Simulation summary

Task: estimate the DFT-r2SCAN result for cubic SnBaO3 (Pm-3m, #221).
Answer: ε∞ 4.35, lowest Γ-point optical vibrational wavenumber 132 cm-1 and highest zone-centre vibrational frequency including the LO shift 710 cm-1
In the lab, it shows an electronic permittivity of 4.3 (cubic perovskite, single crystal, 300 K, spectroscopic ellipsometry).

Q: What does DFT-r2SCAN give for wolframite TaInO4?
A: The ε∞ is 4.50, the lowest Γ-point optical vibrational wavenumber is 108 cm-1 and the highest zone-centre vibrational frequency including the LO shift is 817 cm-1.